Simulation summary

Calculations on HfWCSi (R3m, #160) with PET-MAD-S 1.6 (machine-learned potential) yield an elastic modulus C44 of 85.81 GPa, a VRH Poisson's ratio of 0.303, a vL (polycrystal) of 5.178 km/s, a vt (polycrystal) of 2.752 km/s and a Debye temperature derived from elastic moduli of 379.6 K. With GFN1-xTB (tight binding), we obtain for GaAl2PAs2 (P3m1, #156) (+1% uniaxial strain along [0001], other dimensions held) a ΔE vs. the undeformed cell of 0.841 meV per atom and a σ_uniaxial (tensile > 0) of 1.138 GPa. Calculations on Ti5CN4 (I4/m, #87) (+1.6% biaxial strain in the (001) plane, other dimensions held) with GFN1-xTB (tight binding) yield a ΔE vs. the undeformed cell of 8.606 meV per atom and a mean in-plane stress σ∥ (positive = tensile) of 7.974 GPa. With r2SCAN, we obtain for V2SeP (P-6m2, #187) a mean density of states in a window of roughly ±0.2 eV centred on EF of 0.643 states/eV per atom and a Fermi-surface average of vF of 3.088 10⁵ m/s. With PBE+D3(BJ), we obtain for Mg2ZnCl6 (C2/m) (+1% biaxial strain in the (100) plane) a ΔE vs. the undeformed cell of 0.468 meV per atom and a mean in-plane stress σ∥ (positive = tensile) of 0.474 GPa. With MACE-MPA-0+D3(BJ) (machine-learned potential), we obtain for MgSiO3 (R32, #155) an incompressibility of 215 GPa. Experiment gives MgSiO3 (ilmenite) a bulk modulus of 212 GPa (isothermal). Calculations on L12 Fe3Pd (spins ferromagnetic) with PBE yield a volume of 13.0 A^3/atom. As measured, Fe3Pd (Pm-3m) has a volume of 13.91 Å³/atom (diffraction). With TPSS, we obtain for Hf3InN4 (Pm-3m, #221) a mean density of states in a window of roughly ±0.2 eV centred on EF of 0.279 states/eV per atom. With HSE06@PBE, we obtain for MgCdZn2O4 (P3m1) (-1.5% biaxial strain in the (0001) plane) a calculated bandgap of 1.89 eV. Calculations on MgCdZn2Si2O8 (C2, #5) (-0.5% biaxial strain in the (010) plane) with PBEsol yield a volume of 12.0 A^3/atom. With GFN1-xTB (tight binding), we obtain for SnSi6C7 (R3m, #160) (+2% biaxial strain in the (11-20) plane, other dimensions held) (remark: doubtful) a conduction-band effective mass of 0.77 mₑ. Calculations on SrPbTi2O6 (P4/mmm, #123) (at 6 GPa) with r2SCAN yield a cell parameter a of 3.882 Å, a unit cell dimension c of 7.770 Å, a crystal density of 6.901 g cm⁻³, an average nearest-neighbor distance of 2.097 Å, a minimum first-shell distance around O of 1.929 Å and a longest O–X distance (X = first-shell neighbor) of 1.956 Å. Calculations on CsKNi2F6 (P4/mmm, #123) with PBE+U yield a highest spin magnetic moment among all atomic sites of 1.830 μB. With MACE-MPA-0 (machine-learned potential), we obtain for Ti2TaC2Si (P63mc) (+2.25% biaxial strain in the (0001) plane) a ΔE vs. the undeformed cell of 13.91 meV per atom and a mean in-plane stress σ∥ (positive = tensile) of 7.786 GPa. Calculations on Hf2S3Se (P3m1, #156) with rVV10 yield a calculated smallest direct gap of 1.344 eV. With GFN1-xTB (tight binding), we obtain for GeSi2 (Imm2, #44) (+1.6% biaxial strain in the (001) plane) a lowest ω_opt(Γ) (< 0 if imaginary) of 88.52 cm⁻¹. Calculations on Ti6AlBSb (P-6) with PBE yield a cell parameter a of 7.054 Å, a unit cell dimension c of 3.384 Å, a crystal density of 5.087 g cm⁻³ and an average nearest-neighbor distance of 2.553 Å. Calculations on Fe3CoPt3Ni5 (Pmm2, #25) (-2.25% biaxial strain in the (001) plane) with SevenNet-l3i5 (machine-learned potential) yield a ΔE vs. the undeformed cell of 9.843 meV per atom and a mean in-plane stress σ∥ (positive = tensile) of -5.943 GPa. Calculations on FeNiB2 (Pmn21, #31) (+1.2% biaxial strain in the (001) plane) with PET-MAD-S 1.6 (machine-learned potential) yield a ΔE vs. the undeformed cell of 3.168 meV per atom and a mean in-plane stress σ∥ (positive = tensile) of 5.446 GPa. Calculations on ScTaO4 (I-4m2, #119) with r2SCAN yield a volume of 13.2 A^3/atom. Calculations on InNO4 (P3221) (-3% uniaxial strain along [11-20], other dimensions held) with HSE06@PBE yield a calculated smallest direct gap of 3.896 eV. Calculations on Ga4SbAs3 (P-43m) (on the lattice of In4SbAs3) with BLYP (remark: doubtful) yield a lowest ω_opt(Γ) (< 0 if imaginary) of 70.26 cm⁻¹. Calculations on EuCo2Si2 (I4/mmm, #139) with PBE yield a highest spin magnetic moment among all atomic sites of 6.403 μB. Calculations on Al4Se3S (P3m1, #156) with PET-OMAD-S+D3(BJ) (machine-learned potential) (remark: without LO-TO splitting) yield a highest Γ-point phonon frequency of 465 cm⁻¹. Calculations on In3BP3Sb (P3m1) with PET-OMat-S (machine-learned potential) yield a lowest ω_opt(Γ) (< 0 if imaginary) of 28.65 cm⁻¹. Calculations on AlAs (-1% biaxial strain in the (001) plane) with PBE yield a volume of 23.3 A^3/atom. As measured, unstrained AlAs (F-43m) has a volume of 22.67 Å³/atom (diffraction). With PBEsol, we obtain for MoFeSn (P63/mmc, #194) (-1% biaxial strain in the (0001) plane) a mean density of states in a window of roughly ±0.2 eV centred on EF of 0.850 states/eV per atom, a highest spin magnetic moment among all atomic sites of 2.009 μB, a ΔE vs. the undeformed cell of 3.708 meV per atom and a mean in-plane stress σ∥ (positive = tensile) of -3.750 GPa. With PBEsol, we obtain for LuScAl4O8 (C2/m, #12) an avg. NN distance at the Al site (5 neighbors) of 1.915 Å. Calculations on Ni4GeSi3 (Pm, #6) (+3% biaxial strain in the (001) plane) with r2SCAN yield a mean density of states in a window of roughly ±0.2 eV centred on EF of 0.263 states/eV per atom. With HSE03, we obtain for ScInN2 (P4/mmm) (+3% uniaxial strain along [001], other dimensions held) a calculated smallest direct gap of 1.662 eV. With PBE, we obtain for SnSiGe2 (P-4m2, #115) a volume of 25.8 A^3/atom. Calculations on Sb4Bi3Br3 (C2/m, #12) (at 4 GPa) with PET-OMAD-S (machine-learned potential) yield a volume of 28.5 A^3/atom.